Simulation summary

At the HSE06 level, orthorhombic CrW6Mo2 in Immm, orthorhombic shows a volume per atom of 15.3 A^3/atom. At the PBEsol level, CsTiSeS2 in P-1 shows a volume per atom of 30.3 A^3/atom. According to HSE06, orthorhombic TlLi2AsSe2S2 in Fmm2, orthorhombic has a volume per atom of 24.3 A^3/atom. According to GFN1-xTB (tight binding), tetragonal Pt2SeS in P42, tetragonal has a volume per atom of 18.8 A^3/atom. At the HSE06 level, ScTa8 in I4/mmm shows a volume per atom of 18.7 A^3/atom. At the r2SCAN level, orthorhombic Zn6NbTi5 in Immm, orthorhombic (remark: doubtful) shows a volume per atom of 15.4 A^3/atom. According to PET-OMat-S (machine-learned potential), tetragonal In3Co4Ru in P4/mmm, tetragonal has a volume per atom of 14.7 A^3/atom. According to PBEsol, MoCrAs4 in Cm has a volume per atom of 15.7 A^3/atom. According to SevenNet-l3i5 (machine-learned potential), monoclinic Tl2LaAcSe4 in P2/m, monoclinic has a volume per atom of 34.0 A^3/atom. Experimentally, GeO2 (P42/mnm) has a volume of 9.26 Å³/atom (diffraction). According to MACE-MPA-0+D3(BJ) (machine-learned potential), alpha-cristobalite GeO2 in P41212 has a volume per atom of 14.9 A^3/atom. According to PET-OMAD-S (machine-learned potential), monoclinic AlInSe2 in Cc, monoclinic has a volume per atom of 25.7 A^3/atom. At the PBEsol level, monoclinic RhTi2Si2 in C2/m, monoclinic shows a volume per atom of 14.6 A^3/atom.